{"compound": "Te4As3PI4", "space_group": "P3m1", "method": "rVV10", "cell volume per atom [Å^3/atom]": 32.4}
{"compound": "Ru", "space_group": "Pm-3n", "method": "DFT-HSE06", "theoretical energy band gap [eV]": 0.00, "expt.": "Ru (P63/mmc): band gap 0 eV (a metal, no gap)"}
{"compound": "ordered CdAl1.5In0.5O4", "space_group": "R-3m", "method": "DFT-PBEsol", "electron band mass [m_e]": 0.26}
{"compound": "Mo2Ru2CN", "space_group": "Pm", "method": "DFT-PBEsol", "theoretical energy band gap [eV]": 0.00}
{"compound": "MgAs2O6", "space_group": "P-31m", "method": "DFT-PBEsol", "polycrystalline shear modulus in the Voigt-Reuss-Hill approximation [GPa]": 82.12, "Young's modulus E in the Hill approximation [GPa]": 206.4, "elastic constant C11 [GPa]": 351.8, "elastic constant C12 [GPa]": 135.5, "elastic constant C13 [GPa]": 53.26}
{"compound": "CrCuTe4", "space_group": "P2/m", "system": "+3% biaxial strain in the (100) plane", "method": "DFT-r2SCAN", "cell volume per atom [Å^3/atom]": 28.2}
{"compound": "Y2Rh6BC", "space_group": "Fm-3m", "method": "DFT-HSE06", "cell volume per atom [Å^3/atom]": 14.2}
{"compound": "TiW3", "space_group": "P4/mmm", "method": "LAK", "cell volume per atom [Å^3/atom]": 16.4}
{"compound": "LuTiAl6", "space_group": "P4/mmm", "method": "MACE-MPA-0 (machine-learned potential)", "elastic constant C44 [GPa]": 77.26, "Hill-averaged Poisson ratio": 0.233, "isotropic aggregate V_P [km s⁻¹]": 6.168, "polycrystalline transverse sound velocity [km s⁻¹]": 3.639, "Θ_D (elastic) [K]": 467.1}
{"compound": "RaMg2Se3", "space_group": "Immm", "method": "PET-MAD-S 1.6 (machine-learned potential)", "frequency of the highest optical mode at Γ in the computed cell [cm^-1]": 294.6}
{"compound": "ZrWS3Se", "space_group": "P3m1", "method": "SCAN+rVV10", "E_f [eV/atom]": -1.05}
{"compound": "Sr2LaNbO6", "space_group": "I4/m", "method": "MS-B86bl", "E_f [eV/atom]": -2.91}
{"compound": "Pb3SnSeTe3", "space_group": "P4/mmm", "method": "GAM", "min. optical phonon freq. at Γ (imag. as negative) [cm^-1]": -74.13}
{"compound": "ordered K1.5Na0.5N2Br", "space_group": "Cm", "system": "on the lattice of K3NaN4Cl2", "method": "DFT-r2SCAN", "min. optical phonon freq. at Γ (imag. as negative) [cm^-1]": 60.36}
{"compound": "Ga2AlBP4", "space_group": "P3m1", "system": "-1.5% biaxial strain in the (10-10) plane", "method": "DFT-PBEsol", "min. optical phonon freq. at Γ (imag. as negative) [cm^-1]": 62.40}
{"compound": "V2Ru", "space_group": "I4/mmm", "method": "DFT-PBEsol", "elastic constant C13 [GPa]": 159.5, "elastic constant C33 [GPa]": 447.5, "elastic constant C44 [GPa]": 107.8, "Hill-averaged Poisson ratio": 0.304, "isotropic aggregate V_P [km s⁻¹]": 6.889, "polycrystalline transverse sound velocity [km s⁻¹]": 3.654}